DFT results

With DFT-LDA, we obtain for FeGa (Pm3̄m, No. 221) a volume of 11.4 Å³ per atom. As measured, FeGa (R-3m) has a volume of 13.33 Å³/atom (diffraction).